Simulation summary

Hf3VSi4 [Pmmm] by HSE06 => atomic volume 16 Å3/atom
Cu2Al [Cmc21] by PBEsol => atomic volume 13 Å3/atom
Cs2HfBr5I [I4mm], +2% axial strain in the [110] direction by r2SCAN => atomic volume 39 Å3/atom
La2FeZnO6 [R-3], under 15 GPa by r2SCAN (remark: doubtful) => atomic volume 11 Å3/atom
PdCuIn4 [I422] by PBEsol => atomic volume 19 Å3/atom
BGaAl3As5 [Imm2] by SevenNet-0 (machine-learned potential) => atomic volume 21 Å3/atom
ordered LaTa0.5Nb1.5Ru2 [C222] by HSEsol+SOC => atomic volume 20 Å3/atom
ordered HgS0.25Se0.75 [Pmmm] by SevenNet-0 (machine-learned potential) => atomic volume 24 Å3/atom
BaPtGe3 [Fmm2] by r2SCAN => atomic volume 22 Å3/atom; vs lab value: BaPtGe3 (I4mm): volume 21.31 Å³/atom (293 K, diffraction)
thiophosphoryl fluoride [Pmn21], under 0.5 GPa by HSE06+D3 (remark: doubtful: two programs disagree under rVV10) => atomic volume 19 Å3/atom
Sr2ScRuO6 [Fm-3m] by MACE-MPA-0 (machine-learned potential) (remark: not the ground state) => atomic volume 13 Å3/atom
Ga2Al2N3P [Cm] by r2SCAN => atomic volume 13 Å3/atom
Hg2MgTe3 [Imm2] by PBEsol+D3(BJ) => atomic volume 33 Å3/atom
AgCuAl2 [P63mc] by TM => atomic volume 15 Å3/atom
Ni5Cu [P4/mmm] by BEEF-vdW => atomic volume 11 Å3/atom
ordered ScTe0.5Se1.5 [P1] by r2SCAN => atomic volume 26 Å3/atom
RbIn2TlSe4 [P-6m2], biaxially strained by -1% in the (10-10) plane by SCAN+rVV10 => atomic volume 27 Å3/atom
BaSrAg2S2Se [Cm] by r2SCAN => atomic volume 27 Å3/atom
MgZrTiO5 [Cmc21] by SevenNet-0+D3(BJ) (machine-learned potential) => atomic volume 13 Å3/atom
GaRhF6 [R-3] by PBEsol => atomic volume 12 Å3/atom
chalcopyrite copper gallium diselenide [I-42d], under 4 GPa by r2SCAN+D3(BJ) => atomic volume 20 Å3/atom; vs lab value: CuGaSe2 (I-42d) at ambient pressure: volume 21.76 Å³/atom (293 K, diffraction)
ordered In0.75Al0.25As [R3m], +2.4% axial strain in the [11-20] direction by SOGGA => atomic volume 27 Å3/atom
chalcopyrite copper indium diselenide by PET-MAD-S 1.6 (machine-learned potential) => atomic volume 25 Å3/atom; vs lab value: volume 24.30 Å³/atom (293 K, diffraction)
CaPtSiGe2 [I4mm], biaxially strained by +2.4% in the (110) plane by PET-OMat-S (machine-learned potential) => atomic volume 20 Å3/atom